Calculated properties

## 2H-NbS₂
GFN1-xTB (tight binding) results
remark: doubtful: it relaxed to a cell whose proportions differ from the given one's by over 8%
mean atomic volume: 15.6 Å^3/atom

## Ga₆N₄PAs [P3m1]
PBEsol results
mean atomic volume: 14.3 Å^3/atom

## Zr₂CoGe₂ [C2/m], under an applied pressure of 5 GPa
MACE-MPA-0 (machine-learned potential) results
mean atomic volume: 16.5 Å^3/atom

## RhCo₆Pt [P4/mmm]
PBEsol results
mean atomic volume: 11.6 Å^3/atom

## In₃Ga₂N₅ [C2/m]
PET-OMAD-S (machine-learned potential) results
mean atomic volume: 11.4 Å^3/atom

## GeF₄ [I-43m], under an applied pressure of 2 GPa
rev-vdW-DF2 results
mean atomic volume: 14.2 Å^3/atom

## Sn3Se4Te2 [P3m1], at 3 GPa
r2SCAN+D3(BJ) results
mean atomic volume: 26.2 Å^3/atom

## In₂Ga₂PSb₃ [P3m1], -0.8% (0001) biaxial strain
SevenNet-0 (machine-learned potential) results
mean atomic volume: 30.5 Å^3/atom

## TiMoReSe₆ [Cm]
r2SCAN+rVV10 results
mean atomic volume: 20.8 Å^3/atom

## AsTe [Fm-3m], under uniaxial strain of -0.5% in the [001] direction
LDA results
mean atomic volume: 25.3 Å^3/atom

## D0a NbNi₃, under uniaxial strain of -3% in the [100] direction
optB88-vdW results
mean atomic volume: 12.2 Å^3/atom
lab value: unstrained NbNi3 (Pmmn): volume 12.44 Å³/atom (diffraction)

## HfPdAs [P-62m]
TM results
mean atomic volume: 16.6 Å^3/atom

## K₃Mg₂F₇ [I4/mmm], -3% (001) biaxial strain
PET-OMAD-S (machine-learned potential) results
mean atomic volume: 13.3 Å^3/atom

## BaSrO₄ [C2/m], under an applied pressure of 8 GPa
PBEsol results
mean atomic volume: 13.8 Å^3/atom

## rutile MgF2 [P42/mnm], +3% biaxial strain in the (110) plane
LDA results
mean atomic volume: 11.2 Å^3/atom
lab value: unstrained MgF2 (P42/mnm): volume 10.87 Å³/atom (diffraction)

## Ta₂NbWCo₈ [P-4m2]
vdW-DF3-opt1 results
mean atomic volume: 12.1 Å^3/atom

## W₂TiVO₈ [Cmmm]
r2SCAN results
remark: not the ground state
mean atomic volume: 10.7 Å^3/atom

## TaRu₃ [Pm-3m]
r2SCAN+SOC results
mean atomic volume: 14.5 Å^3/atom

## Cs4NaLiB2P4 [Cm]
r2SCAN results
mean atomic volume: 30.8 Å^3/atom

## CuInBr4 [I-4]
PET-MAD-S 1.6 (machine-learned potential) results
mean atomic volume: 31.5 Å^3/atom

## Pd₂PtC₂ [C2], -3% (010) biaxial strain
PBEsol results
mean atomic volume: 12.0 Å^3/atom

## ZnGa₂S₂TeSe [P1]
HSE06 results
mean atomic volume: 24.4 Å^3/atom

## Mn₂Co₃Ga [Cmmm]
PBEsol results
mean atomic volume: 11.2 Å^3/atom

## SrCa₃S₄ [Cmmm]
PET-OMat-S (machine-learned potential) results
mean atomic volume: 24.5 Å^3/atom

## BaRuO₄ [I4₁/a]
r2SCAN results
remark: not the ground state
mean atomic volume: 16.7 Å^3/atom

## Ti₆O [P-31m], -1.2% (11-20) biaxial strain
HSE06 results
mean atomic volume: 14.8 Å^3/atom
lab value: unstrained Ti6O (P-31m): volume 15.43 Å³/atom (diffraction)

## Rb₃TaSeTe₃ [R3m]
HSE06 results
mean atomic volume: 42.9 Å^3/atom

## W₄S₃Se₅ [Pm], +1.6% (001) biaxial strain
GFN1-xTB (tight binding) results
mean atomic volume: 18.5 Å^3/atom

## alpha-PbO2-type MgH₂, under uniaxial strain of -1.6% in the [010] direction
r2SCAN results
mean atomic volume: 9.7 Å^3/atom
lab value: unstrained MgH2 (P42/mnm): volume 10.27 Å³/atom (diffraction)

## NbFe₂Ni₅ [I4/mmm]
r2SCAN results
mean atomic volume: 11.7 Å^3/atom

## ZnTe [P6₃/mmc], NiAs-type starting geometry
r2SCAN results
mean atomic volume: 23.7 Å^3/atom
lab value: ZnTe (F-43m): volume 28.22 Å³/atom (diffraction)

## Y₃ScGa₂Se₆ [Cm], +0.8% (100) biaxial strain
r2SCAN results
mean atomic volume: 24.6 Å^3/atom